Computed values

Crystal  Space group  Case  Theory  Remark  Result  lab value
ordered Al2S1.5Se1.5  P2/m  -0.75% [100] uniaxial strain  PBE+D3(BJ)  -  a 6.112 angstrom; b-axis length 3.566 angstrom; c lattice constant 9.022 angstrom; mass per unit volume 3.725 g/cc; average nearest-neighbor distance 2.393 angstrom; shortest Se–X distance (X in the first shell) 2.432 angstrom  -
rock-salt GaN  Fm-3m  -  PET-OMAD-S (machine-learned potential)  -  B_0 246 GPa  bulk modulus = 208 GPa (rock salt, high-pressure phase, bulk sample, high-pressure X-ray diffraction)
Al3Co  P4/mmm  -  EAM (force field)  -  B_0 87 GPa  -
cubic GeTe  Fm-3m  -  GW (G0W0 from PBE)  doubtful: the gap is so narrow that the bands may be crossed or inverted  computed lowest direct bandgap 0.116 eV  -
Co2RuV3Si3  Imm2  (001) in-plane biaxial strain of +2.4%  CHGNet 0.3.0 (machine-learned potential)  -  strain energy 9.743 meV atom⁻¹; average in-plane normal stress (+ tensile, − compressive) 4.559 GPa  -
15R-ZnS  R3m  +2.25% shear strain between [1-100] and [0001]  BLYP  -  effective mass of electrons 0.16 m_0  unstrained ZnS (phase not stated): electron mass = 0.28 m_e (at Γ)
NiAs-type CoS  P63/mmc  -  revTPSS  -  computed E_g 0.00 eV  -
Li2MgP  Pnma  -  revPBE  doubtful: it includes the strain energy of another functional's geometry  ΔE_f -0.47 eV/atom  -
ZrGeSi4N8  I-4  -  GFN1-xTB (tight binding)  -  effective mass of electrons 4.13 m_0  -
WS2  P42/mnm  -  GFN1-xTB (tight binding)  -  DOS within ~0.2 eV of E_F 0.284 states/eV per atom  -
strontium hafnate  Imma  +3% biaxial (001) strain at constant perpendicular cell length  HSE06@PBE  -  computed lowest direct bandgap 5.704 eV  SrHfO3 (Pnma): band gap = 6.1 eV (film, spectroscopic ellipsometry)
ordered Cd0.5Zn0.5Se  P63mc  (0001) in-plane biaxial strain of -1.5%  PET-OMat-S (machine-learned potential)  without LO-TO splitting  ω_max(Γ) 225 cm-1  -
PtSnSe4  -  ultrathin sheet, in-plane strain: -3%, biaxial  GGA-PBEsol  -  computed lowest direct bandgap 1.121 eV  -
Ga3P2As  P3m1  -  GGA-PBEsol  -  mean atomic volume 20.9 Å³/atom  -
CoRh  R-3m  -  GGA-PBE  -  mass per unit volume 10.54 g/cc; average nearest-neighbor distance 2.601 angstrom; a 2.643 angstrom; c lattice constant 12.63 angstrom; mean bond length between the Rh site and its 12 nearest neighbours 2.622 angstrom  -
Mo4HfN5  C2/m  -  GGA-PBEsol  -  mean atomic volume 10.3 Å³/atom  -